formula	space group	system	functional	result	expt.
Na3Cu2F5	I4/mmm	-	GGA-PBEsol	V/N 12.2 Å3/atom	-
TiMg2SiO6	R3, no. 146	neutral magnesium vacancy (site 2 of 2), 40 atoms per supercell	RPBE	net spin magnetization integrated over the cell 2 μ_B; maximum atom-resolved spin moment 0.229 μ_B	-
GaAlIn2O6	Cm, no. 8	-	PBE+D3(BJ)	theoretical band gap Eg 1.83 eV	-
Al2InSc2N5	R-3m, no. 166	-	PET-OMat-S (machine-learned potential)	elastic stiffness constant C44 107.4 GPa; νH 0.249	-
IrO2	P4_2/mnm, no. 136	neutral oxygen vacancy, 24-atom supercell, O-rich conditions	optB88-vdW	defect formation enthalpy ΔHf 3.95 eV	-
zinc-blende AlAs	F-43m	(110) surface, 18.1 Å film	HSE06@PBE	theoretical minimum direct band gap 2.202 eV	bulk AlAs (F-43m): smallest direct gap = 3.02 eV (300 K)
LiO4I	I4_1/a, no. 88	-	PBE+D3(BJ)	V/N 12.3 Å3/atom	LiO4I (P21/c): volume = 14.40 Å³/atom (diffraction)
ZnMg2CdO4	Amm2, no. 38	-	MACE-MPA-0 (machine-learned potential)	transverse elastic wave velocity in the polycrystal 2.529 km s⁻¹; θD from elastic constants 351.9 K	-
tetragonal YOCl	-	(100) surface plane, d_slab = 7.8 Å	GGA-PBEsol	electron affinity 1.13 eV	-
K2BrI	P4/mmm, no. 123	-	GGA-PBE	theoretical band gap Eg 3.15 eV	-
GeSb2SeTe3	R3m	sheet, 2 layers	HSE	theoretical band gap Eg 0.00 eV	-
Mg2SSe	R3m	-	PET-OMAD-S (machine-learned potential)	formation energy -1.31 eV atom⁻¹	-